DFT (LDA) gives W3Mn in Cmmm a net spin moment of 0.38 μB/atom.
DFT-HSE06 predicts that Ta2TiN3 in P-62c has a computed band gap of 0.00 eV.
DFT-PBEsol gives Rb2ZnI3Cl in Immm an enthalpy of formation of -1.31 eV/atom.
DFT (LDA) predicts that Ba2LaTaO6 in C2/m (-2% biaxial strain in the (001) plane) has a computed band gap of 3.46 eV.
DFT-r2SCAN predicts that AgCNS in Pnnm has a computed Eg (direct) of 2.740 eV.
v2-sregTM predicts that Zr3S4Te2 in P3m1 has a density of states within about 0.2 eV of the Fermi energy of 0.242 states/eV per atom.
DFT-r2SCAN gives TiCuZnGe in Pmmm a density of states within about 0.2 eV of the Fermi energy of 0.344 states/eV per atom and a mean Fermi velocity ⟨vF⟩ of 5.622 10⁵ m/s.
PET-OMat-S (machine-learned potential) gives Ag3TaS3Se in R3m an enthalpy of formation of -0.51 eV/atom.
DFT (LDA) predicts that CsCuSe in Cmcm (+2.4% uniaxial strain along [100]) has a wavenumber of the lowest-lying optical phonon at the Brillouin zone centre (negative if imaginary) of 20.01 cm⁻¹.
DFT-PBEsol gives TiRu4Al3 in I4/mmm a wavenumber of the lowest-lying optical phonon at the Brillouin zone centre (negative if imaginary) of 154.8 cm⁻¹.
DFT-r2SCAN gives alpha-V2O5 a unit-cell edge length a of 3.541 Å, a lattice constant b of 11.52 Å, a crystallographic density Dx of 3.386 g/cm³, a nearest-neighbor distance averaged over all atoms of 1.687 Å and a distance from V to its farthest first-shell neighbor of 2.028 Å. Measurements on it find a = 11.51, c = 4.37 Å (single crystal, on the paper's own axes) and a density of 3.357 g/cm³ (rhombic, 291 K).
TM gives Cs2Al2N2S in C2/m a volume of 20.3 Å3/atom.
PET-MAD-S 1.6 (machine-learned potential) gives In3AlSbPAs2 in Cm an arithmetic mean of the Voigt and Reuss shear moduli of 27.82 GPa, a Young's modulus (Voigt–Reuss–Hill average) of 71.79 GPa, a Poisson's ratio (Hill) of 0.290, a hardness (Vickers, empirical estimate) of 4.200 GPa, a polycrystalline P-wave velocity of 4.318 km/s and a S-wave velocity of the polycrystalline material of 2.346 km/s.
RPA@PBEsol gives quaternary Heusler CrFeCoGe in F-43m (remark: doubtful: it includes the strain energy of another functional's geometry) an enthalpy of formation of -0.03 eV/atom.
r2SCAN+rVV10 predicts that Mg3Ga2O6 in R3m (-2.4% biaxial strain in the (0001) plane, other dimensions held) has a computed band gap of 3.64 eV.
DFT-PBEsol gives VTl2F4 in I4/mmm a unit-cell edge length a of 4.021 Å, a crystallographic density Dx of 7.596 g/cm³ and a nearest-neighbor distance averaged over all atoms of 2.250 Å.
PET-OMAD-S+D3(BJ) (machine-learned potential) gives ZrSe5 in Cmcm an enthalpy of formation of -0.69 eV/atom.
DFT (LDA) gives In2AlNSb2 in P3m1 a volume of 24.9 Å3/atom.
MACE-MPA-0+D3(BJ) (machine-learned potential) gives SrAlInSnO6 in R3 an arithmetic mean of the Voigt and Reuss shear moduli of 51.66 GPa, a Young's modulus (Voigt–Reuss–Hill average) of 132.6 GPa, a frequency of the highest optical mode at Γ in the computed cell of 583.7 cm⁻¹, an enthalpy of mixing ΔH_mix from the R-3 end members SrIn2SnO6 and SrAl2SnO6 of 17.76 meV per atom, a Poisson's ratio (Hill) of 0.284 and a polycrystalline P-wave velocity of 5.831 km/s.
DFT-r2SCAN predicts that PdS2F in C222_1 has an enthalpy of formation of -0.71 eV/atom.
optB86b-vdW+U predicts that VSnO4 in I4_1md has a net spin moment of 0.17 μB/atom.
DFT-r2SCAN gives ZrTaSn in P4/nmm an enthalpy of formation of -0.39 eV/atom.
DFT-PBEsol gives Mg4LaSi3 in P4/mmm a computed band gap of 0.00 eV.
DFT-PBEsol predicts that BaLaAgS3 in Cmcm (-1.5% uniaxial strain along [001]) (remark: without LO-TO splitting) has a highest Γ-point phonon frequency of 280 cm⁻¹.
DFT (LDA) predicts that OsRuAs4 in P2/m has a computed band gap of 0.52 eV.
PET-OMat-S (machine-learned potential) predicts that PtAl4Sn in P4/mmm has an elastic tensor component C44 of 12.04 GPa, a Poisson's ratio (Hill) of 0.411, a polycrystalline P-wave velocity of 4.104 km/s, a S-wave velocity of the polycrystalline material of 1.598 km/s and an elastic-constant Debye temperature TD of 198.0 K.
DFT-HSE06 predicts that delafossite RhPdO2 (-1% uniaxial strain along [11-20]) has a wavenumber of the lowest-lying optical phonon at the Brillouin zone centre (negative if imaginary) of 153.7 cm⁻¹.
PET-OMat-S (machine-learned potential) predicts that V2ZnN in R-3m has a wavenumber of the lowest-lying optical phonon at the Brillouin zone centre (negative if imaginary) of 122.6 cm⁻¹.
DFT-r2SCAN gives Ca3Cd6BiSb2 in C2/m (remark: doubtful) a density of states within about 0.4 eV of the Fermi energy of 0.326 states/eV per atom.
DFT-r2SCAN predicts that Ba2Ca2SbTe2Cl in I4/mmm has a mh* (harmonic average over directions) of 0.380 mₑ.
LAK predicts that Ba2ZrSnO6 in Fm-3m has a computed Eg (direct) of 5.087 eV. When BaZr0.5Sn0.5O3 (alloy, Pm-3m) is measured, the band gap is 4.2 eV (UV-vis diffuse reflectance at room temperature).
PET-OMAD-S (machine-learned potential) predicts that AlBP2 in P3m1 (at 1.5 GPa) has a volume of 15.5 Å3/atom.